Simulation summary

compound & space group & case & experiment & functional & remark & calculated band gap [eV] \\
\hline
PtZn3 & P63/mmc & - & - & HSE06 & - & 0.0 \\
Fr2ZnCdI6 & P-3m1 & - & - & WC & - & 1.9 \\
LiZrPdIn & F-43m & on the lattice of LiTiPdIn & - & BLYP+SOC & - & 0.7 \\
anti-rutile dititanium nitride & - & +0.75% uniaxial strain along [110] & - & r²SCAN & - & 0.0 \\
AgYS$_2$ & I4$_1$/amd & - & - & DSH & - & 2.2 \\
NaLiS & P4/nmm & - & - & PBE0@PBE & - & 4.9 \\
Ta4AsP7 & P1 & - & - & optB88-vdW & - & 0.0 \\
NaSbTe$_2$ & R3m & - & NaSbTe2 (alloy, Fm-3m): band gap = 0.47 eV & HSE06 & - & 0.9 \\
B3 magnesium selenide & - & -2.25% biaxial strain in the (110) plane, other dimensions held & unstrained MgSe (zincblende, F-43m): band gap = 4.0 eV & PBEsol & - & 2.6 \\
Si6GeCSn4 & C2 & - & - & HSE12 & doubtful & 0.3 \\
Ru$_2$AgGa$_4$ & I4/mmm & - & - & HISS+SOC & - & 0.0 \\
VSn2S5Se & P3m1 & - & - & HISS & - & 0.0 \\